Calculated properties

1. ZrTiC₂ (space group P-3m1): PET-OMat-S (machine-learned potential) modulus of rigidity (Hill average) 163.1 GPa, E_VRH 394.3 GPa, elastic constant C11 446.6 GPa, elastic constant C12 118.1 GPa, elastic constant C13 118.9 GPa, elastic constant C33 427.5 GPa
2. Ni₃AuSn₂ (space group P6/mmm): PET-OMat-S (machine-learned potential) modulus of rigidity (Hill average) 50.16 GPa, E_VRH 132.5 GPa, elastic constant C11 187.8 GPa, elastic constant C12 112.6 GPa, elastic constant C13 73.29 GPa, elastic constant C33 216.0 GPa
3. Al₃B₃N₃SbP₂ (space group P31m): DD-r²SCANH strong-absorption onset (α = 10 μm⁻¹) 3.400 eV, reflectance (589 nm) 23.75 %, real refractive index (589 nm) 2.900, k at 589 nm 0.058, real refractive index (193 nm) 2.525, k at 193 nm 1.726
4. L12 ScIr3 (space group Pm-3m), at 2 GPa: HSE06 hybrid DFT elastic constant C44 202.9 GPa, ν (Hill average) 0.272, longitudinal wave velocity of the polycrystalline aggregate 5.251 km/s, shear sound speed (polycrystalline) 2.937 km/s, Θ_D (elastic) 396.5 K
5. C₈H₁₀N₂O₆ (space group P1), at p = 1.5 GPa: r²SCAN+rVV10 m_e* 4.15 m_0
6. Mg2Zn3Te5 (space group Imm2): GW (G0W0@r²SCAN) computed band gap 2.88 eV
7. Ti₃Ru₂Ga₃ (space group P-62m): optPBE-vdW cell volume per atom 16.0 A^3/atom
8. NaFeS₂ (space group I-42d): GGA-PBEsol formation energy from the elements -0.68 eV per atom
9. Cr₆O (space group P-31m): r²SCAN-L DOS within ~0.2 eV of E_F 1.111 states/eV per atom
10. AuAg₈ (space group I4/mmm), ε_biax = +0.5% in the (001) plane: GFN1-xTB (tight binding) cell volume per atom 19.0 A^3/atom
11. Sm₂CoGe₂ (space group C2/m): GGA-PBE formation energy from the elements -0.70 eV per atom
12. MAX-phase Ta₂GaC, at p = 8 GPa: r2SCAN meta-GGA cell volume per atom 13.7 A^3/atom
13. chalcopyrite cadmium silicon arsenide (space group I-42d), at p = 4 GPa: HSE06 hybrid DFT lattice parameter along the a axis 5.824 Å, lattice parameter c 10.72 Å, crystallographic density D_x 5.303 g/cc, average nearest-neighbour interatomic distance 2.394 Å, minimum distance from As to its nearest neighbors 2.325 Å, first-shell As bond distance (max.) 2.603 Å; vs experiment: CdSiAs2 (chalcopyrite, I-42d) at ambient pressure: a = 5.884, c = 10.882 Å (298 K), density = 5.12 g/cm³ (X-ray density, X-ray diffraction)
14. BiTaO4 (space group P2/c), on the lattice of InTaO4: HSEsol computed band gap 3.46 eV; vs experiment: unstrained BiTaO4 (P-1): band gap = 2.77 eV (powder, UV-visible diffuse reflectance)
15. Al₄NAs₃ (space group Amm2), at p = 8 GPa: DFT-LDA DOS within ~0.2 eV of E_F 0.120 states/eV per atom
16. Co₂Pt (space group Cmcm), ↑↑↓↓: WC magnetic moment 0.00 Bohr magnetons per atom